DFT results

Compound & Symmetry & Case & Theory & Remark & Result & expt. \\
\hline
BiSbSeTe$_{2}$ & - & ultrathin sheet, parallel-stacked bilayer, Te on top of Bi & HSE06@PBE & doubtful & VBM depth below vacuum 5.6 eV & - \\
HfZrH4 & R-3m & - & PBEsol & - & V/N 9 Å3/atom & - \\
Ba$_{2}$Cd$_{2}$BiAsF$_{2}$ & P4mm, tetragonal & 1:1 superlattice & PET-MAD-S 1.6 (machine-learned potential) & - & Hill shear modulus 22.19 GPa; Young's modulus E in the Hill approximation 56.41 GPa; frequency of the highest optical mode at Γ in the computed cell 233.9 1/cm; Hill-averaged Poisson ratio 0.271; aggregate compressional wave velocity V$_{P}$ 3.232 km s⁻¹; transverse wave speed c$_{T}$ in a polycrystalline solid 1.811 km s⁻¹ & - \\
ordered ScTa$_{0.5}$Nb$_{0.5}$O$_{4}$ & Pmmm, orthorhombic & 1:1 superlattice & r²SCAN & doubtful: it includes the strain energy of another functional's geometry & enthalpy of formation -3.4 eV per atom & - \\
ordered AlSb$_{0.5}$As$_{0.5}$ & Pmn2$_{1}$, orthorhombic & 2:2 superlattice & PBE & - & incompressibility 57 GPa & - \\
titanium(IV) selenide & - & ultrathin sheet & LDA & doubtful & E$_{vac}$ − E$_{F}$ 5.6 eV & - \\
wurtzite AlAs & P63mc & - & PW91 & - & V/N 23 Å3/atom & AlAs (F-43m): volume = 22.67 Å³/atom (diffraction) \\
InGa2N2Sb & Imm2 & - & PBEsol & - & DOS within ~0.4 eV of E$_{F}$ 0.184 states/eV per atom & - \\
Zr2GeSiS2 & P-4m2 & - & r²SCAN & - & calculated E$_{g}$ 0.0 eV & - \\
CoIr & P$\bar{3}$m1, trigonal & 2:2 superlattice & PBEsol & - & magnetization M 0.8 μ_B/atom & - \\
ordered In$_{0.5}$Ga$_{0.5}$Se & - & ultrathin sheet, 2L, θ = 180°, Se-over-hollow registry & PBE0@PBE & doubtful & VBM depth below vacuum 6.4 eV & - \\
HCdOBr & P6$_{3}$mc, hexagonal & - & SevenNet-l3i5 (machine-learned potential) & - & V/N 17 Å3/atom & - \\
Li$_{2}$Cu$_{2}$TiS$_{4}$ & Cm, monoclinic & 2:2 superlattice & PBE+rVV10L & - & enthalpy of formation -1.0 eV per atom & - \\
Au$_{2}$CuPdIn$_{3}$Sn & Pmm2, orthorhombic & 1:1 superlattice & PBE & - & volumetric mass density 10.43 g/cm^3; average distance from each atom to its closest neighbor 2.795 Å; unit-cell edge length a 3.614 Å; b-axis lattice constant 4.274 Å; c lattice constant 10.59 Å; Cu–neighbour distance averaged over the 9 closest atoms 2.825 Å & - \\
ScVAl2Sb2 & F222 & - & LDA & - & calculated E$_{g}$ 0.0 eV & - \\
SnGeSeS & Pm & 4 + 4 superlattice & rev-vdW-DF2 & doubtful & effective mass of electrons 0.25 m_0 & - \\
AlGaNP & Pc, monoclinic & 2:2 superlattice & LDA & doubtful: it includes the strain energy of another functional's geometry & enthalpy of formation -0.6 eV per atom & - \\
HfZr$_{2}$MoC$_{2}$N$_{2}$ & Cm, monoclinic & 1:1 superlattice & MACE-MPA-0 (machine-learned potential) & - & enthalpy of formation -0.8 eV per atom & - \\
TiNbRe$_{2}$ & C2/m, monoclinic & - & r²SCAN & - & DOS within ~0.4 eV of E$_{F}$ 0.583 states/eV per atom & - \\
TaMoSe$_{2}$S$_{2}$ & P3m1, trigonal & 4:4 superlattice & rev-vdW-DF2 & - & enthalpy of formation -0.9 eV per atom & - \\
TiSnSe$_{4}$ & I$\bar{4}$, tetragonal & 1:1 superlattice & PBEsol & - & enthalpy of formation -0.5 eV per atom & - \\
ordered In$_{0.5}$Ga$_{0.5}$Se$_{0.5}$S$_{0.5}$ & Pm, monoclinic & 3:3 superlattice & HSE06@PBE & doubtful: the k-points may have missed a band edge, or a crossing of bands & calculated E$_{g}$ 1.8 eV & - \\
ordered Be$_{4}$CuMg$_{0.5}$Cd$_{0.5}$ & P$\bar{4}$m2, tetragonal & 1:1 superlattice & PBEsol & doubtful & DOS within ~0.4 eV of E$_{F}$ 0.189 states/eV per atom & - \\
Ga2SeS & - & sheet & LDA & - & calculated minimum vertical band gap 2.117 eV & - \\
ordered Sr$_{0.5}$Ca$_{0.5}$CoO$_{2}$ & P4/mmm, tetragonal & 1:1 superlattice & WC & - & magnetization M 0.5 μ_B/atom & - \\
CsCl-type MgAu & - & - & MS2 & - & DOS within ~0.4 eV of E$_{F}$ 0.272 states/eV per atom & - \\
HfGeSi$_{4}$C$_{6}$ & P3m1, trigonal & 1:1 superlattice & PET-OMat-S (machine-learned potential) & - & enthalpy of formation 0.0 eV per atom & - \\
lead diiodide & - & ultrathin sheet, parallel-stacked bilayer, I on top of I & r²SCAN+D3(BJ) & - & unit-cell edge length a 4.573 Å; average distance from each atom to its closest neighbor 3.244 Å; geometric thickness (center to center of the outermost atoms) 11.70 Å; spacing d between monolayer centers in the bilayer 7.929 Å & - \\
ZrBr$_{2}$Cl$_{2}$ & P$\bar{1}$, triclinic & 1:1 superlattice & PBE+D3(BJ) & - & volumetric mass density 3.531 g/cm^3; average distance from each atom to its closest neighbor 2.459 Å; unit-cell edge length a 6.374 Å; b-axis lattice constant 6.576 Å; c lattice constant 7.653 Å; mean nearest-neighbour (NN) separation for chlorine 2.419 Å & - \\
Li2Ag3Au3 & P-6m2 & 1 + 1 superlattice & PET-MAD-S 1.6 (machine-learned potential) & - & Hill shear modulus 21.09 GPa; Young's modulus E in the Hill approximation 58.43 GPa; frequency of the highest optical mode at Γ in the computed cell 304.3 1/cm; Hill-averaged Poisson ratio 0.385; aggregate compressional wave velocity V$_{P}$ 3.107 km s⁻¹; transverse wave speed c$_{T}$ in a polycrystalline solid 1.344 km s⁻¹ & - \\
ZrC & P63mc & - & PBEsol & - & calculated E$_{g}$ 0.0 eV & - \\
TiMoSe$_{4}$ & P$\bar{6}$m2, hexagonal & - & PBE+D3(BJ) & - & volumetric mass density 6.269 g/cm^3; average distance from each atom to its closest neighbor 2.540 Å; unit-cell edge length a 3.356 Å; c lattice constant 12.49 Å; Se–neighbour distance averaged over the 3 closest atoms 2.540 Å & - \\